Within DFT-PBEsol, AlB2N3 (Cmc2_1) (+3% biaxial strain in the (001) plane) is found to have a volume per atom of 7.5 Å3/atom.

BaCaAu2Ag2 (P-3m1) (at 4 GPa) was studied in DFT-r2SCAN, where its volume per atom equals 24.0 Å3/atom.

Y3Hf2ZrP6 (C2/m) was studied in r2SCAN+SOC, where its volume per atom equals 20.2 Å3/atom.

CoNbO3 (R-3) was studied in SOGGA, where its volume per atom equals 10.4 Å3/atom.

Cd3ZnSe3Te (Pm) was studied in DFT-HSE06, where its volume per atom equals 29.0 Å3/atom.

Au2PdZn (P4/mmm) was studied in SOGGA, where its volume per atom equals 15.2 Å3/atom.

BaAg2SnS2Se2 (C2) (+2% biaxial strain in the (001) plane) was studied in DFT-r2SCAN, where its volume per atom equals 27.6 Å3/atom.

Within DFT-HSE06, MgZnZrTiN4 (P2/m) is found to have a volume per atom of 10.5 Å3/atom.

RbBa2TaO5 (Immm) (-0.8% biaxial strain in the (010) plane) was studied in r2SCAN+D3(BJ), where its volume per atom equals 17.4 Å3/atom.

Within CHGNet 0.3.0 (machine-learned potential), SrAg5 (P6/mmm) (+1.5% biaxial strain in the (11-20) plane) is found to have a volume per atom of 22.7 Å3/atom. When unstrained SrAg5 (P6/mmm) is measured, the volume is 21.47 Å³/atom (diffraction).

RbKLaYO4 (P2/m) was studied in WC, where its volume per atom equals 17.4 Å3/atom.

Sr2CaNi3Si6 (C2/m) was studied in MACE-MPA-0 (machine-learned potential), where its volume per atom equals 18.5 Å3/atom.

Ga2BAs3 (P3m1) was studied in PET-OMAD-S (machine-learned potential), where its volume per atom equals 19.6 Å3/atom.

Within HSE06+D3, Kr (P63/mmc) (at 1 GPa) is found to have a volume per atom of 42.6 Å3/atom.

stannite Ag2CdGeSe4 (I-42m) was studied in DFT-PBEsol, where its volume per atom equals 25.7 Å3/atom.

sodium metaborate (I-42d) was studied in DFT-r2SCAN, where its volume per atom equals 8.4 Å3/atom. In the lab, NaBO2 (R-3c) shows a volume of 11.08 Å³/atom (diffraction).